Simulation summary

Within GGA-PBEsol, Ag2CuAu9 (space group No. 65) is found to have a volume of 17 Å³/atom.
Within r²SCAN, InAuZr (space group No. 215) is found to have a calculated band gap of 0.0 eV.
Within r²SCAN, Hg2PoTe (space group P4/mmm) (+3% uniaxial strain along [110]) (remark: doubtful) is found to have an energy relative to the unstrained cell of 5.078 meV/atom.
VSeS (space group No. 6) (no spin) was studied in rev-vdW-DF2, where its lattice constant a equals 5.604 Å, its lattice constant b equals 3.236 Å, its lattice constant c equals 12.11 Å, its density equals 4.977 g/cm³ and its mean distance to the nearest neighbour equals 2.377 Å.
Experiment gives unstrained In2Au (Fm-3m) a volume of 22.91 Å³/atom (diffraction). Within PET-OMat-S (machine-learned potential), In2Au (space group No. 62) (-1.6% biaxial strain in the (100) plane) is found to have a volume of 23 Å³/atom.
Ni4Ti3 (space group No. 139) (on the lattice of Ti3Pd4) was studied in PET-OMat-S (machine-learned potential), where its elastic constant C44 equals 37.81 GPa, its Poisson's ratio (Hill average) equals 0.224, its longitudinal speed of sound in a polycrystal equals 4.117 km/s, its transverse speed of sound in a polycrystal equals 2.456 km/s and its elastic Debye temperature equals 322.2 K.
FeCaSrBaO6 (space group No. 129) was studied in r²SCAN, where its formation energy equals -2.4 eV/atom.
TiTa2SiC4 (space group No. 156) was studied in r²SCAN, where its elastic constant C33 equals 260.2 GPa, its elastic constant C44 equals 61.88 GPa, its Poisson's ratio (Hill average) equals 0.345, its longitudinal speed of sound in a polycrystal equals 6.135 km/s, its transverse speed of sound in a polycrystal equals 2.982 km/s and its elastic Debye temperature equals 425.6 K.
Within r²SCAN, Ge5Si8C (space group R3m) is found to have a density of 3.624 g/cm³, a mean distance to the nearest neighbour of 2.295 Å, a lattice constant a of 3.812 Å, a lattice constant c of 65.52 Å and a mean distance from the Ge site to its first shell of neighbours of 2.355 Å.
GaMg2SbN4 (space group No. 26) was studied in vdW-DF2, where its hole mass (harmonic mean over directions) equals 1.465 m_e.
Al5Cu4Ru (space group No. 12) was studied in GGA-PBEsol, where its formation energy equals -0.3 eV/atom.
InKCl3 (space group No. 146) was studied in GGA-PBEsol, where its hole mass (harmonic mean over directions) equals 1.206 m_e, its shear modulus (Hill average) equals 6.04 GPa, its Young's modulus (Hill average) equals 16.39 GPa, its elastic constant C11 equals 30.51 GPa and its elastic constant C12 equals 18.93 GPa.
Within SevenNet-0 (machine-learned potential), L12 Cu3Ag (space group Pm-3m) is found to have a shear modulus (Hill average) of 36.71 GPa, a Young's modulus (Hill average) of 99.74 GPa, an elastic constant C11 of 145.4 GPa, an elastic constant C12 of 103.5 GPa, an elastic constant C44 of 53.46 GPa and a Poisson's ratio (Hill average) of 0.358.
Within GGA-PBEsol, Cu3CaO4 (space group No. 65) (-1.5% uniaxial strain along [010], other dimensions held) (remark: doubtful) is found to have an energy relative to the unstrained cell of 3.007 meV/atom and a uniaxial stress, positive in tension of -5.428 GPa.
layered lithium niobite (+3% uniaxial strain along [1-100], other dimensions held) was studied in HSE, where its calculated band gap equals 2.2 eV.
Within r²SCAN, GaCoFeV (space group No. 216) (remark: doubtful) is found to have a magnetic moment of 0.3 μB/atom.